DFT results

compound; space group; system; functional; calculated Eg (direct) [eV]; expt.
Sc2CrH6; Fm-3m; (111) slab, 7.5 Å slab; HSE06; 1.688; -
KLiHgF6; P312; (11-20) surface, 5.4 Å film; HSE06; 1.504; -
Ag2CdGeS4; I-42m; (100) slab, 11.2 Å slab; HSE06; 2.081; bulk Ag2CdGeS4 (Pna21): band gap = 2.32 eV (UV/vis/NIR diffuse reflectance)
Pb3Sn3S2Se4; P-3m1; (10-10) slab, 3.6 Å slab; HSE06; 1.466; -
barium polonide; Fm-3m; (110) slab, 5.0 Å slab; SCAN+rVV10; 2.416; -
RbZnP; P-6m2; (11-20) slab, 6.1 Å slab; r2SCAN+D3(BJ); 1.418; -
BeTl2SiTe4; I-42m; -; MS0; 0.571; -
zircon-type scandium vanadate; I4_1/amd; (110) slab, 4.8 Å slab; HISS; 5.140; bulk ScVO4 (I41/amd): optical gap = 3.49 eV (77 K, lowest band of the luminescence excitation spectrum)
perovskite BiRhO3; -; -; OFR2; 0.660; -
tetragonal barium molybdate; -; -; r2SCAN; 4.507; optical gap = 4.5 eV (scheelite, powder, ball-milled 5 h at 500 rpm, crystallite size 24 nm, UV-Vis absorption)
B5P2AsSb2; Imm2; -; OFR2; 0.541; -
Si3Ge2Sn; Cm; (010) slab, 8.0 Å thick hydrogen-passivated film; PBEsol; 1.002; -
Bi2AsS2; C2/m; (010) slab, 6.1 Å slab; HSE06; 1.030; -
InGa3BP5; R3m; -; HSE06; 0.862; -
SrScAgSSe2; Cmcm; -; HISS; 2.695; -
Tl2TiCl2Br4; C2/m; (001) slab, 11.7 Å slab; HISS+SOC; 3.263; -